DFT results

Experiment gives VCu3S4 (P-43m) a volume of 19.59 Å³/atom (diffraction). DFT-PBEsol gives sulvanite VCu3S4 (space group P-43m, No. 215) a mean atomic volume of 19 Å³ per atom. DFT (r2SCAN) predicts that HfBi2SrS5O (space group P1, No. 1) has a mean atomic volume of 26 Å³ per atom. PET-OMat-S (machine-learned potential) gives Si3GeC4 (space group Amm2) a mean atomic volume of 11 Å³ per atom. PET-OMat-S (machine-learned potential) gives Pd3Pt4Cu (space group Fmmm, No. 69) a mean atomic volume of 15 Å³ per atom.